Calculated properties

Compound; Symmetry; System; Method; Result; expt.
GaAl2BN4; Pm; -; PBE0; computed E_g (direct) 5.611 eV; -
GeBi₂Te₄; -; ultrathin sheet, +1.5% in-plane biaxial strain; PET-OMAD-S (machine-learned potential); "strain energy 2.295 meV/atom; mean in-plane stress (σ_xx + σ_yy)/2 (negative in compression) 1.040 N/m"; -
SrZrO₃ (strontium zirconium oxide); No. 74; lattice fixed to that of SrRuO₃; HSE06 hybrid DFT; computed VBM–CBM gap 5.47 eV; -
cubic BZO; No. 221; +1.5% (001) biaxial strain; GW (G0W0 from PBEsol); computed E_g (direct) 4.806 eV; unstrained BaZrO3 (cubic perovskite, Pm-3m): smallest direct gap = 4.89 eV (UV-visible transmittance)
Al₃Ga₃Au₂Ir₂; No. 6; ε = +1.6% along [001], all other strain components zero; DFT-LDA; "mean nearest-neighbor separation 2.518 Å; d_min(Au–first shell) 2.475 Å; largest Au–ligand distance in the first coordination shell 3.175 Å"; -
VWN₂; No. 194; +1.2% [112̄0] uniaxial strain; DFT (PBE); mean transverse normal strain -0.226 %; -
Fe₁₇Gd₂B₃; No. 166; -; PBE+U; volume per atom 12.5 Å³ per atom; -
Zn₄C₃; No. 166; -; DFT (PBE); "calculated density 5.587 g cm⁻³; mean nearest-neighbor separation 2.048 Å; lattice parameter a 3.459 Å; unit-cell edge length c 25.60 Å; mean first-shell distance at the Zn site 2.100 Å"; -